We ran r2SCANh on orthorhombic Be₁₁NiSe₁₂ (Fdd2) and found that its heat of formation is -0.41 eV/atom.

We ran DFT-r2SCAN on rhombohedral SeTeZn₂ (R3m) and found that its calculated density is 5.46 g/cm3, its formation energy with respect to competing phases is 31 meV/atom and its energy of cohesion is 2.61 eV/atom.

When tetragonal In₂Sb₄SnZn (I4̄2m) is calculated with r2SCAN+rVV10, the theoretical electronic band gap is 0.09 eV.

We ran r2SCAN+rVV10 on orthorhombic BF₇Sn₂ (Pnma) and found that its magnetic moment per atom is 0.00 μB per atom.

When Sr2BiVO6 (Cmc21) is calculated with DFT-r2SCAN, the EST (electron) is 0.92 eV, the depth of the electron polaron state below the conduction band minimum is 1.95 eV and the self-trapping energy EST of an electron polaron on a metal or metalloid atom is 0.92 eV.

When hexagonal MoN₂Ta (P6̄m2) is calculated with DFT-r2SCAN, the cell volume per atom is 10.4 Å³/atom.

We ran DFT-r2SCAN on the tetragonal Ni₅Pt₄(101) surface (I4/mmm) and found that its workfunction is 4.81 eV.

As measured, O3SrTi (cubic perovskite, Pm-3m) has an electronic permittivity of 5.1 (single crystal, ellipsometry). We ran DFT-r2SCAN on tetragonal O₃SrTi and found that its r2SCAN-calculated ε_inf is 5.63.

We ran DFT-r2SCAN on monoclinic Al₆As₆O₂₃ (Pm) (spin polarisation off) and found that its calculated density is 5.00 g/cm3 and its energy of cohesion is 5.08 eV/atom.

When MgAl2SiN4 (Pc) is calculated with DFT-HSE06, the cell volume per atom is 10.5 Å³/atom.

When SrBi2O2F4 (I4/mmm) is calculated with r2SCAN+rVV10, the heat of formation is -2.75 eV/atom.

We ran r2SCAN+rVV10 on trigonal Be₂S₃Sb₂Sr₄ (P3̄m1) and found that its magnetic moment per atom is 0.00 μB per atom.

We ran an optimally tuned hybrid (PBE-based) on rhombohedral BBe₆Cl₃F₁₂ (R3m) and found that its theoretical Eg^dir − Eg (optimally tuned hybrid) is 0.00 eV, its tuned amount of Fock exchange in the short range is 59.6 % and its second central moment of the Wannier function used in the tuning procedure is 4.51 Å².

When orthorhombic Al₂₆LiTi₁₃ (Pmmm) is calculated with DFT-r2SCAN, the rigidity modulus is 85 GPa and the Young's modulus is 204 GPa.

When rhombohedral HfP₂S₆ (R3) is calculated with r2SCAN+rVV10, the sliding barrier ΔE_slide is 1.19 meV/Å^2 and the interlayer slip barrier (harder-to-shear interface if there are two) is 1.19 meV/Å^2.

We ran r2SCAN+rVV10 on the cubic In₂PdRh(331) surface (Fm3̄m) and found that its surface formation energy is 1.34 J m-2.

When rhombohedral AgCs₃La₄Te₈ (R3m) is calculated with DFT-r2SCAN, the cell volume per atom is 44.0 Å³/atom.

When orthorhombic F₆GaInMg (Pnma) is calculated with DFT-HSE06, the theoretical min. direct gap is 5.15 eV and the theoretical energy gap including spin-orbit interaction is 5.08 eV.

When monoclinic CaGeNaSe₂Te (C2/m) is calculated with DFT-HSE06, the theoretical min. direct gap is 2.81 eV and the theoretical energy gap including spin-orbit interaction is 2.64 eV.

When monoclinic CrCuMn₂O₆ (C2/m) is calculated with r2SCAN+U, the rigidity modulus is 34 GPa and the Young's modulus is 91 GPa.

We ran DFT-r2SCAN on tetragonal TeZr₃ (I4̄) and found that its calculated density is 7.25 g/cm3, its formation energy with respect to competing phases is -20 meV/atom, its energy of cohesion is 5.41 eV/atom and its DOS at the Fermi level is 0.70 per eV per atom.

When the monoclinic CuGe₈Rh₇(021) surface (Cm) is calculated with DFT-r2SCAN (remark: on the first side of (021), with the saddle 0.10 eV below the gas), the r2SCAN H₂(g) dissociative chemisorption barrier is 0 eV.

When orthorhombic HI₂Na₃ (Cmcm) is calculated with DFT-r2SCAN, the calculated density is 3.08 g/cm3, the formation energy with respect to competing phases is 37 meV/atom and the energy of cohesion is 2.39 eV/atom.

When tetragonal GeMnSr (P4/nmm) is calculated with r2SCAN+rVV10, the heat of formation is -0.58 eV/atom.

We ran DFT-r2SCAN on tetragonal BaPtSi (I4₁md) and found that its calculated density is 7.98 g/cm3, its formation energy with respect to competing phases is 235 meV/atom, its energy of cohesion is 4.97 eV/atom and its DOS at the Fermi level is 0.38 per eV per atom.

When tetragonal La₆Pt₄Sn₃ (I4/mcm) is calculated with DFT-r2SCAN, the rigidity modulus is 25 GPa and the Young's modulus is 65 GPa.

We ran r2SCAN+U on a neutral Ni vacancy in MgNiO2 (P4/mmm) (Ni-rich) and found that its defect formation enthalpy ΔHf is 3.69 eV.

We ran r2SCAN+rVV10 on the tetragonal Cd₂MgS₄Zn(110) surface (I4̄) and found that its surface formation energy is 0.66 J m-2.

We ran r2SCAN+rVV10 on rhombohedral BaSrTe₂ (R3̄m) and found that its cell volume per atom is 40.0 Å³/atom.

We ran BEEF-vdW, on RPBE's structures on the monoclinic CoTe₃(100) surface (P2₁/c) (slab: large) and found that its adsorption energy ΔE_H calculated with the BEEF-vdW functional is 0.57 eV, its adsorption energy ΔE_S calculated with the BEEF-vdW functional is 0.23 eV and its E_ads(H) − E_ads(S) (BEEF-vdW) is 0.34 eV.

Measurements on Pb2O3 (P21/c) find a volume of 15.28 Å³/atom (diffraction). We ran DFT-r2SCAN on Pb2O3 (P2/m) and found that its cell volume per atom is 16.8 Å³/atom.

When rhombohedral Ag₄NiO (R3m) is calculated with DFT-r2SCAN, the rigidity modulus is 31 GPa and the Young's modulus is 84 GPa.